DFT results

When ordered Zn<sub>0.25</sub>Hg<sub>0.75</sub>Te in R3m, no. 160 is calculated with hybrid DFT (HSE06), the computed lowest direct bandgap is 0.298 eV. When Ba<sub>4</sub>N<sub>2</sub>HBr in R-3m, no. 166 (biaxial ε<sub>∥</sub> = +1.5%, (0001) plane) is calculated with hybrid DFT (HSE06), the computed lowest direct bandgap is 2.038 eV. We ran hybrid DFT (HSE06) on ordered In<sub>0.5</sub>Ga<sub>0.5</sub>As<sub>0.25</sub>Sb<sub>0.75</sub> in P-4m2, no. 115 and found that its computed lowest direct bandgap is 0.258 eV, its polycrystalline shear modulus in the Voigt-Reuss-Hill approximation is 30.11 GPa, its polycrystalline Young's modulus (Hill) is 75.57 GPa, its C11 is 96.81 GPa, its C12 is 19.72 GPa and its C13 is 37.35 GPa. When Sr2SnO4 in Cmce (at 10 GPa) is calculated with r2SCANh+SOC, the computed lowest direct bandgap is 5.335 eV. Experimentally, Sr2SnO4 (Cmce) at ambient pressure has an optical gap of 4.6 eV (roughly, at an unstated temperature, by optical absorption). When β-cristobalite SiO2 in I-42d (-2% uniaxial strain along [110]) is calculated with r2SCAN+rVV10, the computed lowest direct bandgap is 6.624 eV. Experimentally, unstrained SiO2 (P42/mnm) has an optical gap of 8.75 eV (single crystal, 290 K, optical absorption threshold). We ran MGGAC on ordered Sn<sub>0.1</sub>Si<sub>0.3</sub>Ge<sub>0.6</sub> in Cm, no. 8 and found that its computed lowest direct bandgap is 1.257 eV. When α-stannous sulfide in Pnma, no. 62 (biaxial ε<sub>∥</sub> = +2%, (100) plane) is calculated with GW (G0W0 from HSE06) (remark: doubtful: the result may owe much to the strain of another method's geometry), the computed lowest direct bandgap is 1.922 eV. When unstrained SnS (orthorhombic puckered-layer (Pmcn), Pnma) is measured, the smallest direct gap is 1.28 eV (300 K, polarized reflection/transmission). When SrAgP in P6<sub>3</sub>/mmc, no. 194 is calculated with hybrid DFT (HSE06), the computed lowest direct bandgap is 0.882 eV. We ran mTASK on Cd<sub>2</sub>Mg<sub>5</sub>S<sub>7</sub> in R3m, no. 160 and found that its computed lowest direct bandgap is 4.368 eV. When TiSnO4 in Cmmm is calculated with hybrid DFT (HSE06), the computed lowest direct bandgap is 3.380 eV. When LiBeAs in P4/nmm (+1.5% biaxial strain in the (100) plane) is calculated with HSE06@PBE, the computed lowest direct bandgap is 1.864 eV. We ran MN12-SX on MgZn2Se3 in P31m and found that its computed lowest direct bandgap is 2.657 eV.